Simulation summary

LiZrSiAs (100) surface [P4/nmm], 3.6 Å film by DFT-LDA (remark: doubtful) → electronic DOS in a window of about ±0.2 eV centered on the Fermi energy 0.391 states/eV per atom
NaCl-type CaS by DFT (PBE) → longitudinal sound speed in the polycrystalline material 6.534 km s⁻¹, polycrystalline transverse sound velocity 3.910 km s⁻¹, Debye characteristic temperature from elastic data 450.5 K
ZnCdSrAs2 [P3m1] by GLLB-SC → directionally averaged hole effective mass (harmonic mean) 0.137 m0
SnHgSe3 [P3m1], atomically thin sheet, 1 layer by PET-OMat-S (machine-learned potential) (remark: doubtful: it includes the strain energy of another functional's geometry) → formation energy from the elements -0.14 eV/atom
NiPdGeSi (100) surface [Pmn21], 8.4 Å film by r2SCAN meta-GGA → electronic DOS in a window of about ±0.2 eV centered on the Fermi energy 0.419 states/eV per atom
Ba2Mg3Hf2Co2 [P2/m] by DFT (PBEsol) (remark: doubtful: it includes the strain energy of another functional's geometry) → formation energy from the elements 0.15 eV/atom
HgNa, (001)-oriented film, about 8 Å thick by DFT-LDA → computed E_gap 0.00 eV
NiH [Fm-3m], (110) surface, 5.3 Å film by revPBE → computed E_gap 0.00 eV
InScZnO4 [R3m], (11-20) surface, 3.4 Å film by DFT (PBE) → electron affinity χ 3.35 eV
SnNi2Sc2 [P4/mbm], point defect V_Sn⁰, 30-atom cell, from the pure elements by PET-OMat-S (machine-learned potential) → defect formation energy 2.70 eV
Ni4Hf4Si3Ge [P-43m], point defect Ge_i⁰, 24-atom cell, from the pure elements by DFT (PBE) → defect formation energy 3.34 eV
Ti3TaSi4 [Pmmm], point defect Ta_Ti⁰ (site 2 of 3), 32-atom cell, from the pure elements by DFT (PBEsol) → defect formation energy 0.64 eV
ordered InP0.2As0.8 [Cm], point defect V_In⁰ (site 4 of 5), 30-atom cell, from the pure elements by DFT-LDA (remark: doubtful: it includes the strain energy of another functional's geometry) → defect formation energy 3.74 eV
CdI2-type HfSe2, point defect Cu_i⁰, 27-atom cell by DFT (PBE) (remark: doubtful) → total magnetic moment per cell 0.270 μ_B, maximum local spin moment 0.036 μ_B
Cd3Ir3Th2La [Amm2] by TPSS (remark: doubtful: it includes the strain energy of another functional's geometry) → formation energy from the elements -0.55 eV/atom
wurtzite CdTe [P63mc] by PBE0@PBE → computed E_gap 2.09 eV; vs experiment: CdTe (P63mc): band gap 1.47 eV (film, UV-Vis absorption)